DFT results

Compound  Symmetry  System  Functional  Remark  Average volume per atom [Å3/atom]  measured
BaLa2Pt3Sn3  R32, #155  -  PET-MAD-S 1.6 (machine-learned potential)  -  26.7  -
rock-salt zirconium monocarbide  -  (110)-plane biaxial strain: +3%  r2SCAN  -  13.7  unstrained ZrC (Fm-3m): volume = 12.98 Å³/atom (298 K, diffraction)
CuAlTe2  Pm  at 2 GPa  rev-vdW-DF2+U  doubtful  24.7  -
ordered Mg0.25Hg0.75O  I4/mmm, #139  -  r2SCAN  -  13.6  -
Nb11Ni  Immm, #71  -  r2SCAN  -  17.4  -
SrAg5Cd  I-4m2, #119  -  SevenNet-l3i5 (machine-learned potential)  -  21.6  -
LaAgSeS  P3m1, #156  -  r²SCAN+SOC  -  27.3  -
V2Rh2ZnIn  P4mm, #99  -  optPBE-vdW  -  15.8  -
NbVO5  Ama2  +1.2% biaxial strain in the (001) plane  r2SCAN  -  20.3  -
gallium monoxide  Immm, #71  external pressure of 2 GPa  GFN1-xTB (tight binding)  doubtful: it relaxed to a cell whose proportions differ from the given one's by over 8%  14.2  -
full-Heusler TaFe2Al  Fm-3m  +1.6% biaxial strain in the (110) plane  mBEEF  -  12.7  -
chalcopyrite ZnSiSb2  -  -  r2SCAN  -  27.5  -